Calculated properties

- Sn3AgIn4Au2 [Amm2]: DFT-PBE (remark: doubtful: it includes the strain energy of another functional's geometry) energy of mixing from AuIn2Sn2 and AuIn2Ag2 in the Fmm2 structure 24.29 meV/atom
- Sn2PdAu [P-3m1], (11-20) surface plane, 6.3 Å film: PET-OMat-S (machine-learned potential) surface energy 0.65 J/m2
- MgO [F-43m], (110) surface, 6.5 Å film: DFT-r2SCAN mean distance to the nearest neighbour 1.905 Å, distance between the film's outermost nuclei 4.737 Å, shortest distance between two atoms 1.868 Å
- bridgmanite (MgSiO3) [Pnma], (001) surface, 7.1 Å film: DFT (LDA) mean distance to the nearest neighbour 1.798 Å, distance between the film's outermost nuclei 6.428 Å, shortest distance between two atoms 1.653 Å
- dinickel boride (Ni2B) [I4/mcm], (100) surface plane, 7.5 Å film: DFT-PBE work function 4.37 eV
- Cd3SSeTe [P3m1], neutral selenium self-interstitial (Se_i), 24-atom cell, from the pure elements: DFT-PBEsol formation energy 1.35 eV
- AlInSb2 [P3m1], (11-20) surface plane, 4.5 Å film: optB88-vdW calculated band gap 1.47 eV
- Ga2PAs [P-4m2], (100) surface plane, 17.7 Å film: PBEsol+D3 calculated smallest direct gap 1.230 eV [measured: GaP0.5As0.5 (alloy, F-43m): smallest direct gap 2.04 eV (polycrystal, 1e+17 carriers per cm³, 300 K, electroreflectance)]
- α-cristobalite silicon dioxide [P41212], (001) surface plane, 8.6 Å film: DFT-PBEsol ionization potential 7.94 eV [measured: SiO2 (amorphous): ionisation energy 9.4 eV]
- ZrSSe [Cm], free-standing 2D crystal, 1 layer: rVV10 calculated smallest direct gap 0.821 eV
- CoNiCu [P3m1], neutral Co vacancy, 27-atom cell: DFT-PBE mean outward shift of the defect site's first shell of neighbours -0.022 Å, largest shift of a host atom 0.054 Å
- beta-silicon nitride, (0001) surface plane, 5.8 Å film: vdW-DF-cx electron affinity 3.85 eV [measured: Si3N4 (amorphous): electron affinity 2.1 eV]
- 1T-HfS2 [P-3m1]: rVV10 calculated band gap 0.98 eV [measured: band gap 2.06 eV (20 K, transmittance and thermoreflectance)]
- CaGeSi [R3m], (11-20) surface plane, 5.9 Å film: DFT-PBE work function 3.57 eV
- NiCoGeSi [Pmm2]: DFT (LDA) (remark: doubtful: it includes the strain energy of another functional's geometry) formation energy -0.40 eV/atom
- Mn2Na6C2AsPO14 [Pm]: DFT-r2SCAN volume 12.0 Å³/atom